| Crystal | Space group | System | Functional | Remark | Bulk modulus K [GPa] | measured |
|---|---|---|---|---|---|---|
| Ni2CuTa4 | Cmmm | - | EAM (force field) | - | 137 | - |
| Y3BiSe4F4 | P3m1 | - | HSE06+D3(BJ) | - | 81 | - |
| MoHf2N3 | Immm | - | PET-OMAD-S (machine-learned potential) | - | 254 | - |
| C2S | P21/m | - | MACE-MPA-0 (machine-learned potential) | - | 98 | Ca2SiO4 (P21/c): bulk modulus = 103 GPa (powder) |
| CsLiCdTe2 | I-4m2 | - | PET-OMat-S (machine-learned potential) | - | 17 | - |
| In2SrBa2As2P2 | Cm | - | GGA-PBEsol | - | 42 | - |
| Y2SbSe | P4/mmm | - | MACE-MPA-0 (machine-learned potential) | - | 62 | - |
| GaB2P3 | Imm2 | - | GGA-PBEsol | - | 133 | - |
| AgAuAl2O4 | P-3m1 | 2 + 2 superlattice | GGA-PBEsol | - | 181 | - |
| Al3P2As | I-4m2 | - | GGA-PBEsol | - | 82 | - |
| AuCoSr2N | P4/mmm | - | PET-OMat-S (machine-learned potential) | - | 66 | - |
| CoGaS | Pmn21 | - | PET-OMat-S (machine-learned potential) | - | 103 | - |
| AlIn2ScN4 | R3m | - | GGA-PBEsol | - | 204 | - |
| MoTa2Hf | P4/mmm | - | GGA-PBEsol | - | 179 | - |
| InAg2Hf | F-43m | - | PET-OMAD-S (machine-learned potential) | - | 106 | - |
| In4HgAs4S | R3m | - | SevenNet-0+D3(BJ) (machine-learned potential) | - | 51 | - |
| In3CuRh2Mg3 | P-62m | - | PET-OMat-S (machine-learned potential) | - | 84 | - |
| magnesium boron nitride | P4/mmm | - | vdW-DF-cx | - | 119 | - |
| B4PAs2Sb | Pmm2 | - | GGA-PBEsol | - | 136 | - |
| Rh4Mn | I4/m | - | PET-OMat-S (machine-learned potential) | not the ground state | 156 | - |
| Ba2Zn2As2O | I4/mmm | - | r²SCAN | - | 41 | - |
| Al2Ir2Ge | P-3m1 | - | MACE-MPA-0 (machine-learned potential) | - | 185 | - |
| Ag5MgSr | I-4m2 | - | HSE | - | 56 | - |
| ZnPb2I6 | C2/m | - | rVV10 | - | 16 | - |
| CdCaF4 | P4/mmm | - | r²SCAN | - | 102 | - |
| W3Ta2Mo7 | Immm | - | EAM (force field) | - | 269 | - |
| In5Ga2As2Sb5 | R3m | - | MACE-MPA-0 (machine-learned potential) | - | 45 | - |
| Cs4KCuO2Te | P4/mmm | - | GGA-PBEsol | - | 20 | - |
| MoWZrTa | F-43m | - | r²SCAN | - | 204 | - |
| ZnInGaZrN4 | Pm | - | PET-OMAD-S (machine-learned potential) | - | 143 | - |
| TiPd7 | Fm-3m | - | GGA-PBEsol | - | 205 | - |
| Li2CdSiSeSTe2 | Cm | - | GGA-PBEsol | - | 34 | - |